Calculated properties

intermetallic Ba6IrPd2 (No. 58) | r²SCAN | compression modulus 18 GPa
ErSF (No. 129) | r2SCAN+rVV10 | compression modulus 126 GPa
tantalum telluride Ta3Te2 (No. 139) | DFT-LDA | compression modulus 71 GPa
ZrP2O7 (No. 205) | r²SCAN | compression modulus 137 GPa; vs observed: bulk modulus = 39 GPa
Ba2CuO2Br (No. 166) | r2SCAN+rVV10 | compression modulus 48 GPa
Zr4Au3 (I4/mmm) | r²SCAN | compression modulus 131 GPa
strontium zinc tin selenide SrZnSnSe4 (No. 40) | r2SCAN+rVV10 | compression modulus 37 GPa
hafnium tin boride Hf5Sn3B (No. 193) | r²SCAN | compression modulus 125 GPa
cesium lanthanum zinc telluride CsLaZnTe3 (No. 63) | r²SCAN | compression modulus 18 GPa
cesium molybdenum selenide CsMo3Se3 (No. 176) | r²SCAN | compression modulus 31 GPa
Hg3SeS2 (No. 5) | r²SCAN | compression modulus 16 GPa
lithium aluminum hydride Li3AlH6 (No. 148) | r²SCAN | compression modulus 37 GPa; vs observed: bulk modulus = 32 GPa (powder, synchrotron X-ray diffraction in a diamond anvil cell)
erbium zirconium oxide Er4Zr3O12 (No. 2) | r²SCAN | compression modulus 177 GPa
calcium rhodium silicide Ca2Rh12Si7 (No. 174) | r²SCAN | compression modulus 194 GPa
tantalum chromium boride Ta2CrB2 (No. 127) | r2SCAN+rVV10 | compression modulus 300 GPa
Na2ZrS3 (C2/m) | r²SCAN | compression modulus 47 GPa